Computed values

r2SCAN+rVV10 gives BaCu2TiS4 [P2] a cell volume per atom of 23.4 Å³ per atom.

PBE predicts that NaYTe2 [R-3m] has a cell volume per atom of 32.2 Å³ per atom.

r²SCAN gives DyRh4In3 [Im-3m] a cell volume per atom of 17.1 Å³ per atom.

r²SCAN gives K2RuNbO6 [Imma] a cell volume per atom of 14.3 Å³ per atom.

r²SCAN gives TaRuSn [F-43m] a cell volume per atom of 19.7 Å³ per atom.

r2SCAN+U gives SrCrCl4 [I4/mcm] a cell volume per atom of 25.9 Å³ per atom.

r²SCAN gives Y2Co15Ni2 [C2/m] a cell volume per atom of 12.6 Å³ per atom.

r²SCAN predicts that K2Zn2W3O12 [R3] has a cell volume per atom of 16.0 Å³ per atom.

Experiment gives Be2B (Fm-3m) a volume of 8.49 Å³/atom (diffraction). PBE predicts that antifluorite Be2B [Fm-3m] has a cell volume per atom of 8.0 Å³ per atom.

As measured, GeO2 (P42/mnm) has a volume of 9.23 Å³/atom (diffraction). r2SCAN+rVV10 predicts that rutile germanium oxide has a cell volume per atom of 9.2 Å³ per atom.

r²SCAN gives lead zinc tungstate [R3] a cell volume per atom of 13.0 Å³ per atom.

PBE gives KSrCoH6 [P6_3mc] a cell volume per atom of 11.7 Å³ per atom.